Compound & Space group & System & Functional & Remark & Result & experiment \\
\hline
C$_{2}$SiV & P6$_{3}$mc, no. 186 & - & PET-OMAD-S (machine-learned potential) & - & elastic stiffness c44 71.05 GPa & - \\
K2NiF4-type barium orthostannate & - & - & rigid-ion Morse (force field) & without LO-TO splitting & highest optical phonon frequency at Γ 681 cm^-1 & - \\
NbTi3Si4 & Pmmm & +1.5% biaxial strain in the (100) plane, other dimensions held & DFT-PBE & - & mean distance to the closest neighbouring atom 2.623 angstrom; shortest Si nearest-neighbour distance 2.606 angstrom; d$_{max}$ from Si to its first coordination shell 2.971 angstrom & - \\
Br$_{2}$Cs$_{2}$F$_{4}$Zr & P4/mmm, no. 123 & +2% uniaxial strain along [001] & DFT-PBE & - & a-axis lattice constant 4.516 angstrom; lattice constant c 12.58 angstrom; density ρ 3.837 g/cc; mean distance to the closest neighbouring atom 2.630 angstrom; shortest Zr nearest-neighbour distance 1.983 angstrom; d$_{max}$ from Zr to its first coordination shell 1.983 angstrom & - \\
B2 InPd & - & -0.5% uniaxial strain along [001] & DFT-PBEsol & - & lowest ω$_{opt}$(Γ) (< 0 if imaginary) 144.6 cm^-1 & - \\
InGaAlP3 & C222 & - & PBE0 & - & computed energy gap 2.89 eV & - \\
I$_{5}$Pb$_{2}$Rb & I4/mcm, no. 140 & - & PBE+D3(BJ) & - & elastic stiffness c13 9.36 GPa; elastic stiffness c33 21.90 GPa; elastic stiffness c44 10.29 GPa & - \\
calcium carbide & R-3m, no. 166 & - & DFT-r2SCAN & - & computed energy gap 3.11 eV & - \\
trigonal cesium antimony chloride & P321, no. 150 & -2.25% biaxial strain in the (11-20) plane & DFT-PBE & - & lattice strain Δd/d$_{0}$ of the (11-20) planes 2.697 % & - \\
O$_{8}$SiSnZn$_{4}$ & I-4, no. 82 & - & DFT-PBEsol & - & V/N 12.4 Å³/atom & - \\
nitratine (sodium nitrate) & - & -1% biaxial strain in the (0001) plane & DFT-PBE & - & V/N 13.0 Å³/atom & unstrained NaNO3 (R-3c): volume 12.69 Å³/atom (diffraction) \\
Li$_{2}$Se$_{4}$SnZn & I-4, no. 82 & +2% biaxial strain in the (001) plane, other dimensions held & DFT-HSE06 & - & computed energy gap 2.36 eV & unstrained Li2Se4SnZn (Pc): band gap 2.0 eV (powder, diffuse reflectance) \\
Ge$_{3}$Sn$_{2}$Te$_{5}$ & C2/m, no. 12 & - & DFT-PBE & - & ΔE$_{f}$ -0.15 eV/atom & - \\
S$_{3}$SeSnTi & P3m1, no. 156 & - & MS2 & - & computed direct band gap 0.507 eV & - \\
21R-silicon carbide & - & +0.8% biaxial strain in the (0001) plane & Vashishta (force field) & - & energy difference ΔE with respect to the unstrained lattice 1.832 meV atom⁻¹; avg. in-plane stress (+ = tension) 3.499 GPa & - \\
As$_{2}$Ga$_{5}$P$_{2}$Sb & Cm, no. 8 & +2% biaxial strain in the (001) plane, other dimensions held & DFT-PBEsol & doubtful: the gap is so narrow that the bands may be inverted & m$_{e}$* 0.03 m0 & - \\
S$_{3}$Se$_{5}$Sn$_{3}$Zr & P3m1, no. 156 & - & r2SCAN+rVV10 & - & computed energy gap 0.84 eV & - \\
Ba$_{2}$CeO$_{6}$Zr & P4/mmm, no. 123 & +1.2% uniaxial strain along [110] & DFT-PBEsol & - & a-axis lattice constant 6.124 angstrom; lattice constant c 4.286 angstrom; density ρ 6.220 g/cc; mean distance to the closest neighbouring atom 2.295 angstrom; shortest Ba nearest-neighbour distance 3.036 angstrom; d$_{max}$ from Ba to its first coordination shell 3.062 angstrom & - \\
MgO$_{2}$Zn & R3m, no. 160 & +1.6% biaxial strain in the (0001) plane & DFT-PBEsol & - & lowest ω$_{opt}$(Γ) (< 0 if imaginary) 77.03 cm^-1; mean high-frequency relative permittivity 3.963; mean long-wavelength refractive index 1.991 & - \\
Ni$_{2}$PdSi$_{4}$Ti & Pm, no. 6 & -2% biaxial strain in the (001) plane & revPBE & - & N(E) within ~0.2 eV of E$_{F}$ 0.591 states/eV per atom; energy difference ΔE with respect to the unstrained lattice 5.405 meV atom⁻¹; avg. in-plane stress (+ = tension) -3.046 GPa & - \\
zinc-blende ZnSe & F-43m, no. 216 & - & DFT-PBEsol & - & a-axis lattice constant 5.638 angstrom; density ρ 5.350 g/cc; mean distance to the closest neighbouring atom 2.441 angstrom & a = 5.667 Å (zinc blende, 300 K), density 5.27 g/cm³ (Irtran 4) \\
CoPd$_{3}$Si$_{4}$ & Pm, no. 6 & at 8 GPa & rVV10 & - & N(E) within ~0.2 eV of E$_{F}$ 0.278 states/eV per atom & - \\
Hg$_{3}$SeTe$_{2}$ & Imm2, no. 44 & - & DFT (LDA) & - & bulk modulus 50 GPa & - \\
NbO$_{6}$RuSr$_{2}$ & P4/mmm, no. 123 & +2% uniaxial strain along [110], other dimensions held & DFT-PBE & - & mean distance to the closest neighbouring atom 2.149 angstrom; shortest Sr nearest-neighbour distance 2.725 angstrom; d$_{max}$ from Sr to its first coordination shell 2.980 angstrom & - \\
GaIn$_{3}$Se$_{4}$ & P3m1, no. 156 & - & r2SCAN+D3(BJ) & - & elastic stiffness c33 31.33 GPa; elastic stiffness c44 9.40 GPa; Hill-averaged Poisson ratio 0.256 & - \\
Nb2O5 & Pmm2 & -1% biaxial strain in the (010) plane & DFT-PBEsol & - & a-axis lattice constant 3.770 angstrom; b-axis lattice constant 7.362 angstrom; lattice constant c 6.122 angstrom; density ρ 5.196 g/cc; mean distance to the closest neighbouring atom 1.909 angstrom; shortest Nb nearest-neighbour distance 1.877 angstrom & unstrained Nb2O5 (phase not stated): density 4.6 g/cm³ (given as specific gravity) \\
ReSeTe & - & two-dimensional (2D) nanosheet & WC & - & N(E) within ~0.2 eV of E$_{F}$ 0.879 states/eV per atom & - \\
tantalum nitride & P6$_{3}$/mmc, no. 194 & -1.5% biaxial strain in the (11-20) plane & DFT-r2SCAN & - & a-axis lattice constant 2.926 angstrom; lattice constant c 5.560 angstrom; density ρ 15.51 g/cc; mean distance to the closest neighbouring atom 2.184 angstrom; shortest N nearest-neighbour distance 2.184 angstrom; d$_{max}$ from N to its first coordination shell 2.202 angstrom & unstrained TaN (P63/mmc): a = 3.048, c = 4.918 Å (diffraction); unstrained TaN (ε, hexagonal, P-62m): density 14.3 g/cm³ \\
AlGa$_{3}$Sb$_{4}$ & P3m1, no. 156 & - & PET-MAD-S 1.6 (machine-learned potential) & - & ΔE$_{f}$ -0.23 eV/atom & - \\
AlAs$_{2}$Ga & Cm, no. 8 & P3m1 order & DFT-PBEsol & doubtful: it includes the strain energy of another functional's geometry & energy per atom referenced to the Pmn21 atomic arrangement -0.311 meV atom⁻¹ & - \\
CdMnSSe & R3m, no. 160 & +2% biaxial strain in the (0001) plane & DFT-PBEsol & - & net spin moment 0.00 μ_B/atom & - \\
bct tin & I4/mmm, no. 139 & - & PBE+D3 & - & Debye temperature derived from elastic moduli 119.6 K & Sn (I41/amd): Debye temperature 200 K (calorimetric, limit T to 0 K) \\